Simulation summary

Compound	Symmetry	System	Functional	Result	measured
scandium indium nitride (Sc5InN6)	No. 10	S incorporated on the N sublattice (S_N) (site 3 of 4), 1 in 12	GGA-PBE	lattice constant a 5.659 Å; lattice constant b 3.265 Å; lattice constant c 7.973 Å; mean distance from the doped site to its 6 nearest neighbours 2.444 Å; change in volume per atom 4.142 %	-
HfO4Si	No. 65	-	GGA-PBEsol	lattice constant a 6.333 Å; lattice constant b 6.515 Å; lattice constant c 2.953 Å; density 7.376 g/cm³; mean distance to the nearest neighbour 1.848 Å; shortest distance between two atoms 1.765 Å	HfO4Si (hafnon, I41/amd): density = 6.97 g/cm³ (calculated from X-ray cell, synthetic)
ordered Ga0.5Al0.5As	No. 156	under +2.4% of biaxial strain in the (0001) plane	GGA-PBE	lattice constant a 4.146 Å; lattice constant c 13.23 Å	-
CGe2Si3	No. 8	As incorporated on the Ge sublattice (As_Ge) (site 4 of 4), 8.33% As	r²SCAN	lattice constant a 13.58 Å; lattice constant b 3.642 Å; lattice constant c 8.564 Å; mean distance from the doped site to its 4 nearest neighbours 2.390 Å; change in volume per atom 0.173 %	-
rutile VO2	P42/mnm	-	GGA-PBE	lattice constant a 4.601 Å; lattice constant c 2.851 Å; density 4.563 g/cm³; mean distance to the nearest neighbour 1.931 Å; shortest distance between two atoms 1.931 Å	a = 4.55, c = 2.86 Å (R), density = 4.65 g/cm³ (tetragonal, theoretical density)
zirconium oxide (ZrO2)	No. 12	Y incorporated on the Zr sublattice (Y_Zr) (site 2 of 2), 8.33% Y	GGA-PBE	lattice constant a 13.43 Å; lattice constant b 4.029 Å; lattice constant c 7.111 Å; mean distance from the doped site to its 6 nearest neighbours 2.263 Å; change in volume per atom 1.556 %	-
AlBP2	No. 160	Si incorporated on the B sublattice (Si_B), 1 in 7	GGA-PBEsol	lattice constant a 3.537 Å; lattice constant c 18.02 Å; mean distance from the doped site to its 4 nearest neighbours 2.311 Å; change in volume per atom 2.520 %	-
cerium iron silicide (CeFeSi)	No. 129	-	GGA-PBEsol	lattice constant a 3.992 Å; lattice constant c 6.568 Å; density 7.107 g/cm³; mean distance to the nearest neighbour 2.500 Å; shortest distance between two atoms 2.317 Å	a = 4.062, c = 6.752 Å (tetragonal, X-ray diffraction)
C14 ZrAl2	P63/mmc	In substituting for Al (site 1 of 2), 1 in 24	r²SCAN	lattice constant a 5.292 Å; lattice constant c 8.763 Å; mean distance from the doped site to its 6 nearest neighbours 2.722 Å; change in volume per atom 0.987 %	-
AlAsO4	I-4	-	GGA-PBEsol	lattice constant a 5.108 Å; lattice constant c 7.561 Å; density 2.793 g/cm³; mean distance to the nearest neighbour 1.711 Å; mean distance from As to its 4 nearest neighbours 1.700 Å	AlAsO4 (trigonal, P3121): density = 3.359 g/cm³
B2 CaCd	-	-	GGA-PBE	lattice constant a 3.847 Å; density 4.447 g/cm³; mean distance to the nearest neighbour 3.332 Å; mean distance from Ca to its 8 nearest neighbours 3.332 Å	a = 3.83 Å (bcc)
BaCuSbF	P4/nmm	-	GGA-PBE	lattice constant a 4.500 Å; lattice constant c 9.199 Å; density 6.090 g/cm³; mean distance to the nearest neighbour 2.656 Å; shortest distance between two atoms 2.624 Å	-
Ta2NbIr	Fm-3m	Pd substituting for Ir, 12.5% Pd	r²SCAN	lattice constant a 6.446 Å; mean distance from the doped site to its 8 nearest neighbours 2.815 Å; change in volume per atom 0.213 %	-
ordered W0.5Mo0.5O3	No. 85	Ta incorporated on the Mo sublattice (Ta_Mo), 1 in 4	GGA-PBEsol	lattice constant a 5.338 Å; lattice constant c 7.896 Å; mean distance from the doped site to its 5 nearest neighbours 1.926 Å; change in volume per atom 4.362 %	-
magnesium cadmium mercury telluride (MgCdHg2Te4)	No. 25	-	r²SCAN	lattice constant a 4.639 Å; lattice constant b 9.271 Å; lattice constant c 6.510 Å; density 6.216 g/cm³; mean distance to the nearest neighbour 2.819 Å; mean distance from Hg to its 4 nearest neighbours 2.849 Å	-
S3Sb2	No. 166	-	PBE+D3(BJ)	lattice constant a 3.884 Å; lattice constant c 27.15 Å; density 4.771 g/cm³; mean distance to the nearest neighbour 2.708 Å; mean spacing of the layers 9.051 Å	S3Sb2 (Pnma): density = 4610 kg/m³
BiSeI	Pnma	-	GGA-PBE	lattice constant a 8.821 Å; lattice constant b 4.254 Å; lattice constant c 12.08 Å	a = 8.707, b = 4.22, c = 10.584 Å (on the paper's own axes)
CdZnTe2	P3m1	-	r²SCAN	lattice constant a 4.459 Å; lattice constant c 7.393 Å; density 5.647 g/cm³; mean distance to the nearest neighbour 2.701 Å; shortest distance between two atoms 2.652 Å	-
Y2ScInN4	C2/m	-	GGA-PBEsol	lattice constant a 10.92 Å; lattice constant b 3.346 Å; lattice constant c 5.808 Å	-
cesium nickel chloride (CsNiCl3)	No. 194	-	r²SCAN	lattice constant a 7.228 Å; lattice constant c 5.941 Å; density 3.681 g/cm³; mean distance to the nearest neighbour 2.652 Å; mean distance from Cs to its 12 nearest neighbours 3.680 Å	a = 7.176, c = 5.917 Å (295 K, powder X-ray diffraction)
ScCoTe	F-43m	-	GGA-PBEsol	lattice constant a 5.969 Å; density 7.229 g/cm³; mean distance to the nearest neighbour 2.585 Å; shortest distance between two atoms 2.585 Å	-
NiSnO2Cl2	Pmm2	-	rev-vdW-DF2	lattice constant a 3.387 Å; lattice constant b 4.021 Å; lattice constant c 7.597 Å	-
AlAsInSb	No. 156	-	GGA-PBEsol	lattice constant a 4.323 Å; lattice constant c 7.090 Å; density 4.897 g/cm³; mean distance to the nearest neighbour 2.561 Å; shortest distance between two atoms 2.469 Å	-
AgGaSSe	No. 81	Zn incorporated on the Ga sublattice (Zn_Ga) (next to 4 S), 1 in 8	GGA-PBEsol	lattice constant a 5.769 Å; lattice constant c 10.81 Å; mean distance from the doped site to its 4 nearest neighbours 2.316 Å; change in volume per atom -0.205 %	-
AgCuIn4	I422	-	GGA-PBEsol	lattice constant a 6.723 Å; lattice constant c 5.417 Å; density 8.556 g/cm³; mean distance to the nearest neighbour 2.817 Å; mean distance from Cu to its 10 nearest neighbours 2.839 Å	-
Y-Cu-Er compound YCu2Er	No. 225	-	GGA-PBEsol	lattice constant a 6.824 Å; density 8.011 g/cm³; mean distance to the nearest neighbour 2.955 Å; shortest distance between two atoms 2.955 Å	-
scandium indium aluminum nitride (Sc3InAlN5)	No. 107	C incorporated on the N sublattice (C_N) (next to 4 In and 2 Sc), 10% C	GGA-PBEsol	lattice constant a 3.137 Å; lattice constant c 22.59 Å; mean distance from the doped site to its 6 nearest neighbours 2.281 Å; change in volume per atom 1.183 %	-
Pb3S2Se	No. 10	-	GGA-PBEsol	lattice constant a 7.312 Å; lattice constant b 4.222 Å; lattice constant c 10.34 Å	-
copper tin oxide (CuSnO2)	No. 99	-	PBE+D3(BJ)	lattice constant a 3.858 Å; density 5.909 g/cm³; mean distance to the nearest neighbour 2.035 Å; mean spacing of the layers 4.045 Å	-
TaSiC2	P3m1	P substituting for C (next to 3 Si and 1 Ta), 1 in 18	GGA-PBE	lattice constant a 3.238 Å; lattice constant c 5.609 Å; mean distance from the doped site to its 4 nearest neighbours 2.307 Å; change in volume per atom 2.193 %	-
ε-InSe	No. 187	-	PBE+D3(BJ)	lattice constant a 4.037 Å; lattice constant c 16.62 Å; density 5.487 g/cm³; mean distance to the nearest neighbour 2.662 Å; mean spacing of the layers 8.309 Å	a = 4.005, c = 16.64 Å (X-ray diffraction); InSe (phase not stated): density = 5.55 g/cm³
Au-Cu-Sn compound AuCuSn2	No. 187	-	GGA-PBE	lattice constant a 4.310 Å; lattice constant c 10.70 Å; density 9.609 g/cm³; mean distance to the nearest neighbour 2.683 Å; shortest distance between two atoms 2.471 Å	-